## Ti$_{2}$WNi [Immm, no. 71]
SevenNet-l3i5 (machine-learned potential) results
V/N: 15.0 Å³ per atom

## ordered FrMnBr$_{0.5}$Cl$_{2.5}$ [Amm2, no. 38], +2.4% strain applied along the [100] axis
r2SCAN+rVV10 results
remark: not the ground state
V/N: 29.8 Å³ per atom

## SrCaCu2Ga2 [P-3m1]
PET-OMAD-S (machine-learned potential) results
V/N: 21.4 Å³ per atom

## Hf2ZrIn3 [Cmmm]
HSE results
V/N: 21.6 Å³ per atom

## KSiH3 [P21/m]
PET-OMAD-S (machine-learned potential) results
V/N: 15.0 Å³ per atom
experiment: KSiH3 (Pnma): volume 16.26 Å³/atom (diffraction)

## Cd8S6TeSe [Pm]
Stillinger-Weber (force field) results
V/N: 26.2 Å³ per atom

## CaAuZn2Sn [I4mm]
HSE results
V/N: 21.9 Å³ per atom

## Cd$_{4}$Hg$_{2}$STe$_{5}$ [P3m1, no. 156]
AM05 results
V/N: 33.2 Å³ per atom

## ZrReSn$_{2}$S$_{8}$ [C2/m, no. 12]
PET-MAD-S 1.6 (machine-learned potential) results
V/N: 23.1 Å³ per atom

## Ba2FeO3 [Immm]
HSE results
V/N: 17.5 Å³ per atom

## SrCu$_{2}$O$_{2}$ [I4$_{1}$/amd, no. 141], +2% strain applied along the [001] axis
TM results
V/N: 14.4 Å³ per atom

## Ga$_{2}$Al [P4/mmm, no. 123]
AM05 results
V/N: 17.6 Å³ per atom

## YNiInSi2 [I-4m2]
r²SCAN results
V/N: 17.6 Å³ per atom

## CaZrN2 [R-3m], at 4 GPa
M06-SX results
V/N: 13.1 Å³ per atom

## MgCdZnTe3 [Cm]
PET-OMat-S (machine-learned potential) results
V/N: 33.5 Å³ per atom

## AgZrPO$_{5}$ [C2/c, no. 15]
r²SCAN results
V/N: 13.3 Å³ per atom

## HfSiO$_{4}$ [I4$_{1}$/amd, no. 141], (001) biaxial strain, ε = +2%
GGA-PBEsol results
V/N: 11.1 Å³ per atom
experiment: unstrained HfSiO4 (I41/amd): volume 10.73 Å³/atom (diffraction)

## ordered LaIn$_{0.5}$Ga$_{1.5}$Al$_{2}$ [Amm2, no. 38]
MACE-MPA-0 (machine-learned potential) results
V/N: 21.4 Å³ per atom

## ScAuSi [F-43m]
MACE-MPA-0 (machine-learned potential) results
V/N: 19.5 Å³ per atom
experiment: ScAuSi (P-6m2): volume 17.42 Å³/atom (diffraction)

## RuB [I4$_{1}$md, no. 109]
r2SCAN+D3(BJ)-ATM results
V/N: 10.1 Å³ per atom

## scheelite-type ScVO$_{4}$ [I4$_{1}$/a, no. 88]
HSEsol results
V/N: 10.1 Å³ per atom
experiment: ScVO4 (I41/amd): volume 11.72 Å³/atom (diffraction)

## Ba$_{3}$Al$_{2}$MoO$_{9}$ [P$\bar{3}$m1, no. 164]
GGA-PBEsol results
V/N: 12.1 Å³ per atom

## r-BN [R3m, no. 160], under an applied pressure of 2 GPa
rev-vdW-DF2 results
V/N: 8.5 Å³ per atom
experiment: BN (F-43m) at ambient pressure: volume 5.91 Å³/atom (diffraction)

## AgSn2 [Fm-3m], -0.8% biaxial strain in the (111) plane
r²SCAN results
V/N: 25.6 Å³ per atom

## Ba2AgCuS4 [P4/mmm]
r²SCAN results
V/N: 25.3 Å³ per atom

## KLiTe [P4/nmm, no. 129]
PET-OMAD-S (machine-learned potential) results
V/N: 29.0 Å³ per atom
experiment: volume 30.12 Å³/atom (diffraction)

## ordered Ge$_{2.5}$Si$_{0.5}$C [R3m, no. 160]
PET-OMat-S (machine-learned potential) results
V/N: 17.1 Å³ per atom

## Na2YBiTe4 [P2/m]
r²SCAN results
V/N: 32.5 Å³ per atom

## La$_{3}$Zn$_{2}$ [I4/mmm, no. 139]
GGA-PBEsol results
V/N: 26.7 Å³ per atom

## ordered Ga$_{0.25}$Al$_{0.75}$Sb$_{0.75}$As$_{0.25}$ [Pmm2, no. 25]
GGA-PBEsol results
V/N: 27.4 Å³ per atom

## ordered Ti$_{2}$Mo$_{0.5}$W$_{0.5}$Al$_{3}$ [C2/m, no. 12]
HSE results
V/N: 15.6 Å³ per atom

## Ba4Ag3AuSb4 [C2]
GGA-PBEsol results
V/N: 30.5 Å³ per atom